Formula & Space group & Case & Functional & Remark & Total magnetic moment per atom [μ_B/atom] & experiment \\
\hline
VInO3 & R-3 & - & hybrid DFT (HSE06) & - & 0.40 & - \\
VPt$_{2}$Al & Fm-3m & lattice parameters set to VNi$_{2}$Al values & LDA (VWN) & - & 0.00 & - \\
Rh$_{3}$NiGa$_{2}$ & P-3m1 & applied [0001]–[11-20] shear of +1.5% & HISS & - & 0.33 & - \\
orthorhombic Pr₂Co₃CuB₄ & C222, #21 & - & DFT-PBEsol & - & 0.43 & - \\
Ti3Rh2Pd & P4/mmm & - & WC & - & 0.00 & - \\
Y$_{2}$Co$_{2}$Te & P-6m2 & - & DFT-PBEsol & - & 0.12 & - \\
iron palladium & I4$_{1}$/amd & (001) in-plane biaxial strain of +0.5% & DFT (LDA) & - & 1.56 & unstrained FePd (alloy, Fm-3m): saturation moment per atom = 1.685 μB (magnetic induction) \\
VRh$_{2}$Ga & Fm-3m & - & DFT-PBEsol & - & 0.39 & - \\
CrHfAs$_{2}$ & P-3m1 & (0001) in-plane biaxial strain of +2% & WC & - & 0.00 & - \\
BaSrLaRuO$_{6}$ & R3 & ε_[11-20] = +1.5%, uniaxial & DFT (r2SCAN) & not the ground state & 0.30 & - \\
TiV$_{2}$S$_{3}$Se$_{3}$ & P3m1 & - & rVV10 & - & 0.22 & - \\
manganous oxide & Cmc2$_{1}$ & -3% (001) biaxial strain, out-of-plane dimension fixed & r2SCAN+rVV10 & - & 0.00 & - \\
MgMnC$_{2}$O$_{6}$ & R-3 & - & DFT (LDA) & - & 0.50 & - \\
Ni4Au & R-3m & - & PBEsol+SOC & - & 0.47 & - \\
Co$_{2}$CrS$_{4}$ & P-42m & - & PBEsol+SOC & - & 0.27 & - \\
MnPt$_{5}$ & Cmmm & - & r2SCAN+rVV10 & - & 0.86 & - \\
TaMn3Ge2C2 & P3m1 & - & r2SCAN+rVV10 & - & 0.81 & - \\
EuTi$_{2}$Ir$_{2}$ & I4/mmm & - & LDA (VWN) & - & 1.42 & - \\
hexagonal InFeO$_{3}$ & - & at 12 GPa & DFT-PBEsol & not the ground state & 0.54 & - \\
NaLaVO$_{4}$ & P4/nmm & -2.25% [001] uniaxial strain, lateral dimensions fixed & TM & not the ground state & 0.14 & - \\
HfVPtS$_{6}$ & P3m1 & - & DFT-PBEsol & - & 0.12 & - \\
CsAg₂CeCl₆ & R3 & on the lattice of CsNa2CeCl6 & DFT-PBEsol & - & 0.10 & - \\
Mn2FeGa & F-43m & -1% biaxial strain in the (001) plane & DFT (r2SCAN) & - & 1.80 & unstrained Mn2FeGa (tetragonal Heusler (D0_22-type), I4/mmm): saturation moment per atom = 0.1775 μB (5 K, magnetometry) \\
Ca$_{2}$Co$_{3}$Pt & R-3m & - & r2SCAN+SOC & - & 0.73 & - \\